Within r2SCAN+rVV10 shifted to the HSE06 gap, monoclinic C$_8$H$_{16}$Br$_4$S$_2$Te (P2$_1$/c) is found to have a refractive index at 589 nm (at 33° from a) of 2.32, a refractive index at 589 nm (at 53° from c) of 2.42 and a refractive index at 589 nm (along b) of 2.50.
rhombohedral CsF$_6$Sb (R$\bar{3}$m) was studied in r2SCAN shifted to the HSE06 gap, where its refractive index at 589 nm (across c) equals 1.43 and its refractive index at 589 nm (along c) equals 1.44. As measured, CsF6Sb (R-3) has a refractive index of 1.4 (powder, at 589 nm, in the basal plane, grain immersion in white light) and a refractive index of 1.406 (powder, at 589 nm, along c, grain immersion in white light).
triclinic N$_6$PuTh$_3$ (P$\bar{1}$) was studied in r2SCAN shifted to the HSE06 gap, where its refractive index at 589 nm (at 42° from c) equals 2.72, its refractive index at 589 nm (at 29° from b) equals 3.06 and its refractive index at 589 nm (at 35° from a) equals 3.22.
Within r2SCAN shifted to the HSE06 gap, monoclinic BaF$_6$Nb (C2/m) is found to have a refractive index at 589 nm (at 39° from c) of 1.57, a refractive index at 589 nm (along b) of 1.58 and a refractive index at 589 nm (at 50° from a) of 1.61.
Within r2SCAN+rVV10 shifted to the HSE06 gap, orthorhombic Ac$_2$CsLiS$_4$ (Cmcm) is found to have a refractive index at 589 nm (along a) of 2.23, a refractive index at 589 nm (along b) of 2.19 and a refractive index at 589 nm (along c) of 2.21.
K2HgSnO4 (C2) was studied in r2SCAN shifted to the HSE06 gap, where its refractive index at 589 nm (along b) equals 1.88, its refractive index at 589 nm (at 4° from a) equals 1.89 and its refractive index at 589 nm (nearly perpendicular to the ab plane) equals 2.04.
C13H16N4O4S (P-1) was studied in r2SCAN+rVV10 shifted to the HSE06 gap, where its refractive index at 589 nm (at 46° from a) equals 1.69, its refractive index at 589 nm (at 43° from b) equals 1.85 and its refractive index at 589 nm (at 13° from c) equals 2.00.
Within r2SCAN shifted to the HSE06 gap, monoclinic O$_5$PuY (C2/c) is found to have a refractive index at 589 nm (along c) of 2.23, a refractive index at 589 nm (perpendicular to the bc plane) of 2.34 and a refractive index at 589 nm (along b) of 2.47.
Within r2SCAN+rVV10 shifted to the HSE06 gap, rhombohedral Br$_6$CsNaSn$_2$ (R3) is found to have a refractive index at 589 nm (across c) of 2.30 and a refractive index at 589 nm (along c) of 2.34.
TlCdAsBr6 (P312) was studied in r2SCAN+rVV10 shifted to the HSE06 gap, where its refractive index at 589 nm (across c) equals 2.40 and its refractive index at 589 nm (along c) equals 2.41.
Tl3Ce2BiSe6 (C2/m) was studied in r2SCAN+rVV10 shifted to the HSE06 gap, where its refractive index at 589 nm (along b) equals 2.90, its refractive index at 589 nm (at 28° from a) equals 2.90 and its refractive index at 589 nm (at 10° from c) equals 2.93.
Within r2SCAN+rVV10 shifted to the HSE06 gap, rhombohedral BaBr$_6$In$_2$Sn (R3) is found to have a refractive index at 589 nm (across c) of 2.30 and a refractive index at 589 nm (along c) of 2.35.
tetragonal GaLa$_5$Te$_8$ (I$\bar{4}$) was studied in r2SCAN+rVV10 shifted to the HSE06 gap, where its refractive index at 589 nm (across c) equals 4.40 and its refractive index at 589 nm (along c) equals 4.21.
monoclinic La$_2$S$_6$Tl$_3$U (C2/m) was studied in r2SCAN+rVV10 shifted to the HSE06 gap, where its refractive index at 589 nm (at 35° from b) equals 2.01, its refractive index at 589 nm (at 35° from a) equals 2.44 and its refractive index at 589 nm (nearly perpendicular to the ab plane) equals 2.70.
rhombohedral Ag$_2$Cl$_6$MgPb (R3) was studied in r2SCAN shifted to the HSE06 gap + SOC, where its refractive index at 589 nm (across c) equals 2.00 and its refractive index at 589 nm (along c) equals 1.97.
Within r2SCAN+rVV10 shifted to the HSE06 gap, Cd3ZnBr8 (R-3m) is found to have a refractive index at 589 nm (across c) of 2.07 and a refractive index at 589 nm (along c) of 2.03.
tetragonal Au$_2$I$_4$Mn (I$\bar{4}$2m) was studied in r2SCAN+U+rVV10 shifted to the HSE06 gap, where its refractive index at 589 nm (across c) equals 2.61 and its refractive index at 589 nm (along c) equals 2.51.
monoclinic F$_7$GeSc (P2$_1$/m) was studied in r2SCAN shifted to the HSE06 gap, where its refractive index at 589 nm (at 8° from a) equals 1.47, its refractive index at 589 nm (nearly perpendicular to the ab plane) equals 1.49 and its refractive index at 589 nm (along b) equals 1.49.
FrH2Cl (Pmmn) was studied in r2SCAN+rVV10 shifted to the HSE06 gap, where its refractive index at 589 nm (along a) equals 1.65, its refractive index at 589 nm (along b) equals 1.62 and its refractive index at 589 nm (along c) equals 1.63.
P2Se (C2/m) was studied in r2SCAN+rVV10 shifted to the HSE06 gap, where its refractive index at 589 nm (at 25° from a) equals 2.82, its refractive index at 589 nm (at 19° from c) equals 3.37 and its refractive index at 589 nm (along b) equals 3.43.
Within r2SCAN+rVV10 shifted to the HSE06 gap, monoclinic Au$_2$S$_2$Sb (C2/m) is found to have a refractive index at 589 nm (along a) of 3.61, a refractive index at 589 nm (along b) of 3.67 and a refractive index at 589 nm (perpendicular to the ab plane) of 3.83.
rhombohedral Br$_6$CaMnRb$_2$ (R$\bar{3}$) was studied in r2SCAN+U+rVV10 shifted to the HSE06 gap, where its refractive index at 589 nm (across c) equals 1.81 and its refractive index at 589 nm (along c) equals 1.80.
orthorhombic S$_3$Sb$_2$ was studied in r2SCAN+rVV10 shifted to the HSE06 gap, where its refractive index at 589 nm (along a) equals 3.56, its refractive index at 589 nm (along b) equals 4.54 and its refractive index at 589 nm (along c) equals 4.36. When S3Sb2 (Pnma) is measured, the refractive index is 4.49 (stibnite, at 589.3 nm, lower of two directional values) and the refractive index is 4.46 (stibnite, at 589.3 nm, 293 K).
Within r2SCAN+U+rVV10 shifted to the HSE06 gap, monoclinic CoO$_4$Te (P2/m) is found to have a refractive index at 589 nm (nearly perpendicular to the bc plane) of 1.88, a refractive index at 589 nm (along b) of 2.13 and a refractive index at 589 nm (at 4° from c) of 2.16.
Within r2SCAN+U+rVV10 shifted to the HSE06 gap, monoclinic B$_2$F$_8$Mn (C2/m) is found to have a refractive index at 589 nm (along b) of 1.39, a refractive index at 589 nm (at 46° from a) of 1.40 and a refractive index at 589 nm (at 30° from c) of 1.42.
La2O2(SO4) (I-42m) was studied in r2SCAN shifted to the HSE06 gap, where its refractive index at 589 nm (across c) equals 1.84 and its refractive index at 589 nm (along c) equals 1.80.
Cs2CaU2O7 (I4/mmm) was studied in r2SCAN+U shifted to the HSE06 gap, where its refractive index at 589 nm (across c) equals 1.94 and its refractive index at 589 nm (along c) equals 2.02.
Within r2SCAN shifted to the HSE06 gap, monoclinic AgBi$_3$O$_6$ (P2/m) is found to have a refractive index at 589 nm (along a) of 2.27, a refractive index at 589 nm (perpendicular to the ab plane) of 2.69 and a refractive index at 589 nm (along b) of 2.93.
hexagonal H$_3$NiRb (P6$_3$/mmc) was studied in r2SCAN shifted to the HSE06 gap, where its refractive index at 589 nm (across c) equals 1.82 and its refractive index at 589 nm (along c) equals 3.16.
Within r2SCAN shifted to the HSE06 gap, orthorhombic CuF$_5$Pd (Immm) is found to have a refractive index at 589 nm (along a) of 2.43, a refractive index at 589 nm (along b) of 1.68 and a refractive index at 589 nm (along c) of 1.43.
K2CdGeTe4 (I-42m) was studied in r2SCAN+rVV10 shifted to the HSE06 gap, where its refractive index at 589 nm (across c) equals 3.05 and its refractive index at 589 nm (along c) equals 3.50.
Within r2SCAN shifted to the HSE06 gap, tetragonal Be$_4$KP$_3$ (P4/mmm) is found to have a refractive index at 589 nm (across c) of 2.91 and a refractive index at 589 nm (along c) of 2.92.